Fe3Sn(110) surface (space group #225), film 4.2 angstroms in thickness | PBEsol | E_surf 1.65 J/m²
TaAs(100) surface (space group #109), film 8.6 angstroms in thickness | PBEsol | avg. NN distance rNN 2.559 Å | distance between the top and bottom atomic planes of the slab 7.056 Å | minimum nearest-neighbour distance 2.430 Å
RuCuAl2 (space group P4/mmm), (110) surface, 4.3 Å film | LDA | E_surf 2.01 J/m²
NbSe2 (space group #194), neutral V_Se defect (site 2 of 2), Nb-rich limit, 36-atom supercell | PBE+D3(BJ) | formation enthalpy 1.54 eV
CdCl2, neutral V_Cl defect in a sheet, 36 atoms per supercell | LDA (remark: doubtful: a missing or small moment may come from starting with too little spin, or none) | WF 5.19 eV
B1 BaSe(110) surface, film 11.6 angstroms in thickness | PBEsol+D3 | CBM depth below vacuum 2.32 eV; vs lab value: BaSe (cubic, Fm-3m): electron affinity = 0.95 eV (298 K)
rutile-type RhO2(110) surface, film 6.3 angstroms in thickness | optB88-vdW | WF 6.79 eV
TaRuNiAl(110) surface (space group #99), film 10.7 angstroms in thickness | PBEsol (remark: doubtful: it includes the strain energy of another functional's geometry) | E_surf 2.17 J/m²
ordered In0.5Ga0.5N(11-20) surface (space group #160), film 10.1 angstroms in thickness | PBE | calculated Eg 0.75 eV; vs lab value: In0.5Ga0.5N (alloy, wurtzite, P63mc): band gap = 1.75 eV (film, 295 K, optical absorption)
TiPdSi2(100) surface (space group #31), film 9.8 angstroms in thickness | LDA | calculated Eg 0.00 eV
WIrO4(001) surface (space group #14), film 10.4 angstroms in thickness | PBE (remark: doubtful) | DOS near EF (about ±0.2 eV) 0.264 states/eV per atom
VNbN2 (space group P-6m2), (11-20) surface, 5.7 Å film | PBEsol | magnetic moment 0.14 μ_B/atom
InGa5P6(010) surface (space group #8), film 5.8 angstroms in thickness | MACE-MPA-0 (machine-learned potential) | E_surf 0.69 J/m²
WS2, free-standing 2D crystal | HSE06 | CBM depth below vacuum 3.80 eV
CdMnS2(11-20) surface (space group #160), film 4.1 angstroms in thickness | PBE (remark: not the ground state) | avg. NN distance rNN 2.374 Å | distance between the top and bottom atomic planes of the slab 2.505 Å | minimum nearest-neighbour distance 2.336 Å
PdNiInSb, (100) film, about 7 Å thick (on the ordered crystal's own axes), with Ga for the outermost In | optB86b-vdW | DOS near EF (about ±0.2 eV) 0.437 states/eV per atom
Li2VO3(010) surface (space group #9), film 8.5 angstroms in thickness | PBE+U | magnetic moment 0.17 μ_B/atom
MnP-type CoAs | PBE | a-axis lattice constant 5.260 Å | lattice constant b 3.499 Å | lattice constant c 5.854 Å; vs lab value: a = 5.28 Å (orthorhombic MnP-type, 300 K, Pnma setting, powder XRD, on the paper's own axes)
HfNbS4 (space group P2/m) | PBE+D3(BJ) | a-axis lattice constant 5.725 Å | lattice constant b 3.444 Å | lattice constant c 6.001 Å | ρ 5.609 g/cm3 | avg. NN distance rNN 2.486 Å | conventional-cell β 90.25 degrees
rutile (TiO2) | MACE-MPA-0+D3(BJ) (machine-learned potential) | volume 10.5 Å³/atom; vs lab value: volume = 10.39 Å³/atom (diffraction)
Y2PCl3 (space group P4/mmm), Te substituting for P, 1 in 4 | PBE (remark: doubtful: it includes the strain energy of another functional's geometry) | ΔE_sub -0.94 eV
rutile-type RuO2, Cl_O defect, substituted fraction x = 1/16 | r2SCAN | a-axis lattice constant 4.555 Å | lattice constant c 3.140 Å | avg. dopant–NN distance (3 neighbors) 2.217 Å | change in average atomic volume 4.057 %
Sn2GeSe6 (space group #148) | PBE+D3(BJ) | calculated Eg 0.15 eV
AlP (space group #119), biaxially strained by -0.8% in the (001) plane | PBE0 | calculated largest energy gap near the Fermi level 3.110 eV | calculated E_gap (HOMO-LUMO) 3.110 eV; vs lab value: unstrained AlP (F-43m): band gap = 2.45 eV (300 K, indirect)
MnGa, (110)-oriented film, around 9 Å thick, {100} surface in the parent cubic setting | WC | DOS near EF (about ±0.2 eV) 0.635 states/eV per atom | spin polarization near EF -3.36 % | largest local spin magnetic moment μ_spin 2.578 Bohr magnetons
TaNbC2 (space group P4/mmm), (110) surface, 8.9 Å film | WC (remark: doubtful) | DOS near EF (about ±0.2 eV) 0.422 states/eV per atom
TiSn3S4Te4 (space group #160), neutral V_S defect (next to 3 Sn), 24 atoms per supercell | rev-vdW-DF2 | DOS near EF (about ±0.4 eV) 0.497 states/eV per atom
antifluorite Li2S (space group #225) | r2SCAN | formation energy -1.54 eV per atom; vs lab value: formation enthalpy = -106.7 kcal/mol (298 K)
ordered Si2.5Ge0.5N4 (space group #6), neutral V_Si defect (site 1 of 5), 28 atoms per supercell | PBE (remark: doubtful: the moment doesn't fit the electron count, so bands are partly filled on this k-mesh) | total spin moment per cell 3.852 Bohr magnetons | largest local spin magnetic moment μ_spin 0.670 Bohr magnetons
SrCu2S2 (space group #139), neutral H_i defect, 45 atoms per supercell | r2SCAN | calculated largest energy gap near the Fermi level 0.327 eV | calculated E_gap (HOMO-LUMO) 0.185 eV
rock-salt LaAs (space group Fm-3m), (001) surface, 15.5 Å film | PBE (remark: doubtful) | DOS near EF (about ±0.2 eV) 0.064 states/eV per atom
WC-type NbN (space group P-6m2), (11-20) surface, 8.8 Å film | PBE | DOS near EF (about ±0.2 eV) 0.553 states/eV per atom